Task: estimate the r²SCAN+U result for Li3Mn2(P2O7)2 (space group P1).
Answer: largest site-resolved magnetic moment 4.16 μ_B, magnetization 0.39 T and energy gain of the FM state over the most stable alternative spin configuration 1 meV per magnetic atom

Task: estimate the r2SCAN result for PdSbO4 (space group P21/c).
Answer: largest site-resolved magnetic moment 0.60 μ_B, magnetization 0.00 T and energy gain of the FM state over the most stable alternative spin configuration -5 meV per magnetic atom

In the lab, YCo2 (amorphous) shows a saturation moment per atom of 1.07 μB (approximate, moment per Co atom).
Task: estimate the r2SCAN result for cubic Laves phase YCo2 (space group No. 227).
Answer: largest site-resolved magnetic moment 1.47 μ_B, magnetization 0.50 T, absolute spin polarisation at the Fermi level 75 % and energy gain of the FM state over the most stable alternative spin configuration 35 meV per magnetic atom

Task: estimate the r²SCAN+rVV10 result for FeGa31Sb24As8 (space group No. 8).
Answer: largest site-resolved magnetic moment 3.38 μ_B, magnetization 0.00 T and energy gain of the FM state over the most stable alternative spin configuration -19 meV per magnetic atom

Q: What does r²SCAN+rVV10 give for USe2Cl2 (space group No. 12)?
A: The largest site-resolved magnetic moment is 1.98 μ_B, the magnetization is 0.00 T and the energy gain of the FM state over the most stable alternative spin configuration is -4 meV per magnetic atom.

Task: estimate the r2SCAN result for CuGeO3 (space group No. 14) (remark: the magnetic order is undecided).
Answer: largest site-resolved magnetic moment 0.67 μ_B, magnetization 0.00 T and energy gain of the FM state over the most stable alternative spin configuration -2 meV per magnetic atom

Q: What does r2SCAN give for inverse trirutile Cr2MoO6?
A: The largest site-resolved magnetic moment is 2.30 μ_B, the magnetization is 0.00 T and the energy gain of the FM state over the most stable alternative spin configuration is -30 meV per magnetic atom.

Task: estimate the r²SCAN+U result for Li2MnTeO6 (space group No. 146).
Answer: largest site-resolved magnetic moment 2.62 μ_B, magnetization 0.37 T and energy gain of the FM state over the most stable alternative spin configuration 5 meV per magnetic atom

Task: estimate the r²SCAN+U result for Ho8Cr7SbO32 (space group No. 23) (remark: 4f moments left out).
Answer: largest site-resolved magnetic moment 0.81 μ_B, magnetization 0.13 T and energy gain of the FM state over the most stable alternative spin configuration 4 meV per magnetic atom

Q: What does r2SCAN give for Mn3Fe5 (space group Cmmm)?
A: The largest site-resolved magnetic moment is 3.41 μ_B, the magnetization is 1.87 T, the absolute spin polarisation at the Fermi level is 55 % and the energy gain of the FM state over the most stable alternative spin configuration is -79 meV per magnetic atom.

Task: estimate the r²SCAN+rVV10 result for PbUF6 (space group No. 225) (remark: the magnetic order is undecided).
Answer: largest site-resolved magnetic moment 1.66 μ_B, magnetization 0.12 T and energy gain of the FM state over the most stable alternative spin configuration 0.0 meV per magnetic atom

As measured, Y2Ni7 (R-3m) has an ordered moment of 0.06 μB (polycrystal, for Ni, 4 K, SQUID magnetisation at 50 kOe) and a saturation moment per atom of 0.06244 μB (3-layer polytype, polycrystal, 5 K, magnetisation to 9 T).
Q: What does r2SCAN give for rhombohedral Y2Ni7 (remark: the magnetic order is undecided)?
A: The largest site-resolved magnetic moment is 0.48 μ_B, the magnetization is 0.16 T, the absolute spin polarisation at the Fermi level is 41 % and the energy gain of the FM state over the most stable alternative spin configuration is 2 meV per magnetic atom.